According to MACE-MPA-0 (machine-learned potential), AlGaV2O8 in Cm has a bulk modulus K of 134 GPa.
At the vdW-DF-C09 level, KLiCdO2 in C2/m, monoclinic (remark: doubtful: it includes the strain energy of another functional's geometry) shows an enthalpy of formation of -1.56 eV atom⁻¹.
According to GGA-PBEsol, CsPb2F5 in I4/mmm, tetragonal (+1.6% strain along the [100] axis, no transverse cell relaxation) has a calculated min. direct gap of 3.582 eV.
At the GGA-PBEsol level, HfAuSn in F-43m, cubic (remark: without LO-TO splitting) shows a top zone-centre optical mode of 148 cm^-1.
According to r2SCAN+D3(BJ), WMo2S5Te in P3m1, trigonal (remark: doubtful: the gap is so narrow that the bands may be crossed or inverted) has a calculated min. direct gap of 0.802 eV.
At the r²SCAN level, InNiCu2Sn8 in I4/mmm, tetragonal shows an atomic volume of 23.7 Å^3/atom.
According to PET-OMat-S (machine-learned potential), isoferroplatinum (FePt3) (biaxial ε_∥ = -1.6%, (001) plane) (remark: not the ground state) has a lowest zone-center optical phonon frequency (negative if imaginary) of 99.47 cm^-1.
According to DFT-LDA, MgCdPb2N4 in I-4, tetragonal has an atomic volume of 15.3 Å^3/atom.
At the HSE level, MnAsSe4 in P-1, triclinic shows a magnetization M of 0.40 μ_B/atom.
According to HSE06+D3(BJ), 3R-MoSe2 (uniaxial strain ε = -0.8% along [0001]) has a calculated band-gap energy of 1.34 eV. As measured, MoSe2 (R3m) has an optical gap of 1.54 eV (nanostructure, 1 layer, photoluminescence).
According to GGA-PBEsol, CdGa2SnAs4 in I-42m, tetragonal has an enthalpy of formation of -0.18 eV atom⁻¹.
At the r²SCAN level, A15 Ti3Pd shows a bulk modulus K of 147 GPa.
According to HSE12s, LaNiGe2 in R-3m, rhombohedral has a calculated band-gap energy of 0.00 eV.
At the r²SCAN level, ScIn2AlN4 in Amm2 (at 12 GPa) shows a maximum first-shell bond length around scandium of 2.064 Å and a volume strain ε_V of -6.577 %.
At the PET-OMAD-S (machine-learned potential) level, Mg2SiGeAs4 in I-4, tetragonal shows an enthalpy of formation of -0.26 eV atom⁻¹.
At the HSE level, Si3Ge in Fm-3m (on the lattice of Ga3Ge) (remark: doubtful: the k-mesh, or the interpolation on it, may be too coarse) shows a DOS near E_F (about ±0.2 eV) of 0.506 states/eV per atom and a Fermi velocity averaged over the Fermi surface of 13.91 10⁵ m/s.
At the r²SCAN level, MgSc2GeN4 in I-42m, tetragonal shows a lowest zone-center optical phonon frequency (negative if imaginary) of 236.1 cm^-1, an average ε_∞ of 5.507, a direction-averaged n(0) of 2.347 and a n_e − n_o of 0.029.
At the DFT-LDA level, MgAu2Al in Fm-3m shows a DOS near E_F (about ±0.2 eV) of 0.261 states/eV per atom and a Fermi velocity averaged over the Fermi surface of 13.07 10⁵ m/s.
According to r²SCAN, LaNbO4 in Cmc21, orthorhombic has a maximum phonon frequency at Γ (simulation cell) of 803.7 cm^-1.
According to HSE, Zr3InB in Pm-3m has a lowest zone-center optical phonon frequency (negative if imaginary) of 123.5 cm^-1.
According to GGA-PBEsol, HgZnSe2 in R3m has an atomic volume of 25.5 Å^3/atom.
At the DFT-LDA level, ordered AlP0.4As0.6 in C2, monoclinic (remark: doubtful) shows an effective mass of electrons of 0.31 m₀.
At the r²SCAN level, LiAlI4 in I-4, tetragonal (biaxial ε_∥ = -1%, (100) plane) (remark: without LO-TO splitting) shows a top zone-centre optical mode of 337 cm^-1.
According to MACE-MPA-0 (machine-learned potential), CaBiO2I in I4mm has a lowest zone-center optical phonon frequency (negative if imaginary) of 39.82 cm^-1.
At the GGA-PBEsol level, K2CdBr3Cl in Cm, monoclinic shows an effective mass of electrons of 0.34 m₀.
According to MACE-MPA-0 (machine-learned potential), MoCo5 in Cmmm has a shear modulus (VRH average) of 114.3 GPa, a Young's modulus E in the Hill approximation of 289.5 GPa, a Poisson's ratio (Hill) of 0.266, a polycrystalline longitudinal sound velocity of 6.147 km s⁻¹, a transverse elastic wave velocity in the polycrystal of 3.470 km s⁻¹ and a Debye temperature from elastic constants of 510.8 K.
According to r²SCAN, ScIn2N3 in Cmc21, orthorhombic (constrained to the ScGa2N3 lattice) has a calculated band-gap energy of 1.67 eV.
According to WC, ordered Cd0.25Hg0.75Te in P-4m2, tetragonal has an atomic volume of 34.6 Å^3/atom.
According to PET-OMAD-S (machine-learned potential), Mg2HgZn2Te5 in R3m, rhombohedral (external pressure of 1 GPa) has a lowest zone-center optical phonon frequency (negative if imaginary) of 13.48 cm^-1.
According to GGA-PBEsol, Cs4Na4Po3Te in I4mm, tetragonal has a hole conductivity effective mass (directional harmonic mean) of 0.758 m₀, a shear modulus (VRH average) of 7.13 GPa, a Young's modulus E in the Hill approximation of 18.47 GPa, a maximum phonon frequency at Γ (simulation cell) of 171.3 cm^-1, an energy relative to the composition-weighted average of CsNaPo and CsNaTe in their P4/nmm forms of 1.091 meV atom⁻¹ and a Poisson's ratio (Hill) of 0.295.
According to SevenNet-0 (machine-learned potential), La2RuAgC in P4/mmm, tetragonal has a bulk modulus K of 82 GPa.
According to r²SCAN, Ba2CoAgC in P4/mmm, tetragonal (external pressure of 6 GPa) has a DOS near E_F (about ±0.2 eV) of 0.522 states/eV per atom.